Calculations on NbCd in Pmma with DFT (PBEsol) yield a density of states within about 0.2 eV of the Fermi level of 0.779 states/eV per atom and a mean Fermi velocity of 3.833 10⁵ m/s.
With DFT (PBE), we obtain for CuInO2 in P4mm a density of states within about 0.2 eV of the Fermi level of 0.361 states/eV per atom and a mean Fermi velocity of 4.946 10⁵ m/s.
With DFT (PBE), we obtain for AgAl3 in P4/mmm (on the lattice of CuAl3) a density of states within about 0.2 eV of the Fermi level of 0.313 states/eV per atom and a mean Fermi velocity of 10.72 10⁵ m/s.
Calculations on an atomically thin sheet of Sr$_2$CuO$_2$I$_2$ with DFT (PBE) (remark: doubtful) yield a density of states within about 0.2 eV of the Fermi level of 0.136 states/eV per atom.
With revTPSS, we obtain for α-tin in Fd-3m, no. 227 a density of states within about 0.2 eV of the Fermi level of 0.060 states/eV per atom.
Calculations on ordered Zr$_{0.5}$Ti$_{0.5}$N in R-3m, no. 166 (-1.5% (0001) biaxial strain) with r2SCAN meta-GGA yield a density of states within about 0.2 eV of the Fermi level of 0.328 states/eV per atom.
With GFN1-xTB (tight binding), we obtain for Si$_7$C in P-43m, no. 215 ([001] axis strained uniaxially by +2%) a density of states within about 0.2 eV of the Fermi level of 0.145 states/eV per atom, an energy relative to the unstrained cell of 2.424 meV/atom and a uniaxial stress, positive in tension of 2.012 GPa.
Calculations on CuInO$_3$ in R3m, no. 160 with DFT (PBE) yield a density of states within about 0.2 eV of the Fermi level of 0.382 states/eV per atom.
Calculations on NiFe in P4mm, no. 99 (-1.5% (001) biaxial strain) with DFT (PBE) yield a density of states within about 0.2 eV of the Fermi level of 0.746 states/eV per atom, a spin polarisation near the Fermi level of -39.67 %, a largest spin moment on one atom of 2.607 μB, an energy relative to the unstrained cell of 4.292 meV/atom and a mean in-plane stress, positive in tension of -3.802 GPa. In the lab, unstrained Fe0.5Ni0.5 (alloy, Fm-3m) shows an ordered moment of 2.6 μB (for Fe, neutron diffraction and magnetometry).
With rVV10, we obtain for ordered PbSn$_{0.5}$Ge$_{0.5}$ in P-4m2, no. 115 ([110] axis strained uniaxially by -3%) a density of states within about 0.2 eV of the Fermi level of 0.215 states/eV per atom and a mean Fermi velocity of 6.820 10⁵ m/s.
With DFT-LDA, we obtain for Mg4As2S in P4/mmm a density of states within about 0.2 eV of the Fermi level of 0.409 states/eV per atom.
Calculations on Fe$_2$PtPd in Cmmm, no. 65 (under an applied pressure of 6 GPa) with r2SCAN meta-GGA yield a density of states within about 0.2 eV of the Fermi level of 0.565 states/eV per atom, a mean Fermi velocity of 4.942 10⁵ m/s, a spin polarisation near the Fermi level of -49.44 % and a largest spin moment on one atom of 3.136 μB.
With DFT (PBE), we obtain for ZrTiSiGe in Pmmm, no. 47 ([001] axis strained uniaxially by +3%) a density of states within about 0.2 eV of the Fermi level of 0.514 states/eV per atom, a mean Fermi velocity of 3.519 10⁵ m/s, an energy relative to the unstrained cell of 3.289 meV/atom and a uniaxial stress, positive in tension of 2.066 GPa.
With optB88-vdW+U, we obtain for rutile tantalum dioxide a density of states within about 0.2 eV of the Fermi level of 0.405 states/eV per atom.
With rSCAN, we obtain for TiNbAlC in P-6m2, no. 187 a density of states within about 0.2 eV of the Fermi level of 0.323 states/eV per atom.
Calculations on CuSn$_4$P$_3$ in P-6m2, no. 187 (under an applied pressure of 1 GPa) with DFT-LDA yield a density of states within about 0.2 eV of the Fermi level of 0.447 states/eV per atom.
Calculations on WMoSiN in Pmm2, no. 25 ([010] axis strained uniaxially by +3%) with DFT (PBE) yield a density of states within about 0.2 eV of the Fermi level of 0.401 states/eV per atom, a mean Fermi velocity of 3.889 10⁵ m/s, an energy relative to the unstrained cell of 9.257 meV/atom and a uniaxial stress, positive in tension of 7.657 GPa.
Calculations on HfNb$_2$WN$_2$ in P4mm, no. 99 with LAK yield a density of states within about 0.2 eV of the Fermi level of 0.721 states/eV per atom.
With vdW-DF-cx, we obtain for MoReTe$_4$ in P-6m2, no. 187 a density of states within about 0.2 eV of the Fermi level of 0.613 states/eV per atom, a spin polarisation near the Fermi level of 19.73 % and a largest spin moment on one atom of 0.401 μB.
Calculations on rock-salt niobium carbide in Fm-3m, no. 225 with optB88-vdW yield a density of states within about 0.2 eV of the Fermi level of 0.379 states/eV per atom, a mean Fermi velocity of 7.822 10⁵ m/s, a shear modulus (Hill average) of 198.1 GPa, a Young's modulus (Hill average) of 485.6 GPa, an elastic constant C11 of 645.3 GPa and an elastic constant C12 of 120.2 GPa. Experiment gives it a shear modulus of 167 GPa (average shear modulus), a Young's modulus of 580 GPa, a C11 of 620 GPa (rock salt, single crystal) and a C12 of 200 GPa (rock salt, single crystal).
Calculations on GaAlNAs in Pmm2 (on the lattice of GaAlNP) with revPBE yield a density of states within about 0.2 eV of the Fermi level of 0.136 states/eV per atom.
Calculations on ZrW2 in Fd-3m with DFT (PBEsol) yield a density of states within about 0.2 eV of the Fermi level of 0.464 states/eV per atom.
Calculations on SrMgVO$_4$ in I4mm, no. 107 (under an applied pressure of 10 GPa) with optB88-vdW yield a density of states within about 0.2 eV of the Fermi level of 0.303 states/eV per atom, a spin polarisation near the Fermi level of 83.05 % and a largest spin moment on one atom of 0.744 μB.
With DFT (PBE), we obtain for Pb2TiNbO6 in P4/mmm a density of states within about 0.2 eV of the Fermi level of 0.254 states/eV per atom, a spin polarisation near the Fermi level of 2.81 % and a largest spin moment on one atom of 0.076 μB.
With DFT (PBE), we obtain for Ti$_2$PtAl$_5$ in P2, no. 3 a density of states within about 0.2 eV of the Fermi level of 0.564 states/eV per atom.
With DFT (PBEsol), we obtain for L12 Fe3Ni in Pm-3m (on the lattice of Fe3Ga) a density of states within about 0.2 eV of the Fermi level of 1.234 states/eV per atom, a mean Fermi velocity of 2.803 10⁵ m/s, a spin polarisation near the Fermi level of -57.08 %, a largest spin moment on one atom of 2.568 μB, a Drude plasma energy (mean over directions) of 5.981 eV and a resistivity times mean free path, ρλ (mean over directions) of 6.245 10⁻¹⁶ Ω m².
With DFT-LDA, we obtain for TaWS$_4$ in P-6m2, no. 187 (-1.5% (0001) biaxial strain) a density of states within about 0.2 eV of the Fermi level of 0.389 states/eV per atom, an energy relative to the unstrained cell of 7.731 meV/atom and a mean in-plane stress, positive in tension of -4.838 GPa.
With r2SCAN meta-GGA, we obtain for TaWMo$_2$ in P2/m, no. 10 a density of states within about 0.2 eV of the Fermi level of 0.377 states/eV per atom and a mean Fermi velocity of 7.743 10⁵ m/s.
Calculations on nickel (Ni) in Fm-3m, no. 225 with DFT (PBEsol) yield a density of states within about 0.2 eV of the Fermi level of 1.649 states/eV per atom, a mean Fermi velocity of 2.842 10⁵ m/s, a spin polarisation near the Fermi level of -79.28 %, a shear modulus (Hill average) of 105.7 GPa, a Young's modulus (Hill average) of 274.4 GPa and an elastic constant C11 of 312.5 GPa. In the lab, it shows a shear modulus of 76 GPa (electroformed), a Young's modulus of 200 GPa (fcc) and a C11 of 250 GPa (single crystal, 298 K, demagnetised).
Calculations on KYCuO$_3$ in Imm2, no. 44 (lattice parameters set to KScCuO$_3$ values) with DFT (PBE) yield a density of states within about 0.2 eV of the Fermi level of 0.146 states/eV per atom.
With DFT-LDA, we obtain for tetragonal CuMnAs a density of states within about 0.2 eV of the Fermi level of 0.328 states/eV per atom and a largest spin moment on one atom of 3.127 μB. Experimentally, CuMnAs (tetragonal Cu2Sb type, P4/nmm) has an ordered moment of 3.6 μB (film, for Mn, 300 K, neutron diffraction).
Calculations on TaMoS$_2$Se$_2$ in P-6m2, no. 187 (-3% (0001) biaxial strain) with r2SCAN+rVV10 yield a density of states within about 0.2 eV of the Fermi level of 0.543 states/eV per atom.